When Ge2ZrTiO6 in R3m is calculated with SevenNet-0 (machine-learned potential), the bulk modulus is 90 GPa.

We ran CHGNet 0.3.0 (machine-learned potential) on PdCd in P-6m2 (on the lattice of AgCd) and found that its C44 is 0.42 GPa, its ν_VRH is 0.469, its polycrystalline longitudinal sound velocity is 2.439 km s⁻¹, its polycrystalline shear wave velocity is 0.591 km s⁻¹ and its elastic-constant Debye temperature TD is 74.46 K.

We ran rVV10 on monoclinic H₄FePtO₄ in #10 and found that its magnetic moment is 0.22 μB/atom.

We ran PBEsol on tetragonal GeAlAsSe in #123 and found that its formation energy from the elements is -0.25 eV/atom.

We ran PBEsol on HfZrO4 in I41/a (+1.5% biaxial strain in the (001) plane) and found that its ε(0) is 128.8. As measured, Hf0.5Zr0.5O2 (orthorhombic Pca2_1 (ferroelectric), Pca21) has a static permittivity of 32 (film, 10 nm, 300 K, capacitance-electric field measurement).

We ran PET-OMat-S+D3(BJ) (machine-learned potential) on monoclinic W₄Se₅Te₃ in #6 and found that its volume per atom is 21.9 Å^3/atom.

We ran GW (G0W0@PBE) on cubic AlP (under uniaxial strain of -1.6% in the [110] direction) and found that its calculated bandgap energy is 2.18 eV. In the lab, unstrained AlP (F-43m) shows a band gap of 2.45 eV (300 K).

When rhombohedral BaAl₂SnO₆ in #155 (external pressure of 6 GPa) is calculated with PBE, the volume per atom is 11.0 Å^3/atom.

When a two-dimensional structure of CrSe₂ is calculated with PBE, the vacuum work function is 5.53 eV.

When orthorhombic TiW in #65 ([010]–[100] shear strain: +1.2%) is calculated with EAM (force field) (remark: without LO-TO splitting), the ω_max(Γ) is 285 cm⁻¹.

We ran MACE-MPA-0 (machine-learned potential) on nickeline (NiAs) (-3% (0001) biaxial strain, out-of-plane dimension fixed) (remark: without LO-TO splitting) and found that its ω_max(Γ) is 298 cm⁻¹.

When tetragonal SrCdPF in #129 is calculated with r²SCAN, the formation energy from the elements is -2.02 eV/atom.

We ran LDA on trigonal Al₄Se₃S in #156 (-1.5% (0001) biaxial strain, out-of-plane dimension fixed) and found that its total energy per atom referenced to zero strain is 4.470 meV atom⁻¹ and its half-trace of the in-plane stress tensor (compression negative) is -2.064 GPa.

When β-cristobalite SiO₂ in #227 is calculated with PBE (remark: doubtful), the orientationally averaged effective hole mass (harmonic average) is 1.540 m_e.

When orthorhombic Hf₂Ti₅N₇ in #71 (-3.6% equibiaxial strain in (001)) is calculated with PBEsol, the electronic DOS in a window of about ±0.4 eV centered on the Fermi energy is 0.364 states/eV per atom, the total energy per atom referenced to zero strain is 51.27 meV atom⁻¹ and the half-trace of the in-plane stress tensor (compression negative) is -23.95 GPa.

We ran PET-MAD-S 1.6 (machine-learned potential) on orthorhombic LiSr₂InSb₂ in #31 ([010]–[001] shear strain: +0.75%) and found that its total energy per atom referenced to zero strain is 0.091 meV atom⁻¹ and its σ_shear is 0.119 GPa.

We ran PBEsol on klockmannite CuSe in P63/mmc (+1.6% uniaxial strain along [0001]) and found that its volume per atom is 19.8 Å^3/atom. Experimentally, unstrained CuSe (P63/mmc) has a volume of 19.31 Å³/atom (diffraction).

When B2 HfRu in #221 (-3% equibiaxial strain in (110)) is calculated with r²SCAN, the volume per atom is 16.3 Å^3/atom. Measurements on unstrained HfRu (Pm-3m) find a volume of 16.90 Å³/atom (diffraction).

When PbCdSeTe in Amm2 is calculated with PBEsol, the volume per atom is 28.7 Å^3/atom.

We ran r²SCAN on monoclinic Ti₃CoNi₄Si₄ in #6 and found that its volume per atom is 12.4 Å^3/atom.

We ran r²SCAN on monoclinic CoS₂O₅ in #15 and found that its maximum spin magnetic moment on a single atom is 2.730 μ_B.

When trigonal SrTi₂Si₂ in #164 is calculated with PBE, the magnetic moment is 0.38 μB/atom.

When AuSbO2 in P3m1 is calculated with PBE, the orientationally averaged effective hole mass (harmonic average) is 2.258 m_e.

We ran PET-OMat-S (machine-learned potential) on tetragonal CaAgCoAs₂ in #119 (-2.25% (110) biaxial strain, out-of-plane dimension fixed) (remark: not the ground state) and found that its total energy per atom referenced to zero strain is 9.829 meV atom⁻¹ and its half-trace of the in-plane stress tensor (compression negative) is -3.871 GPa.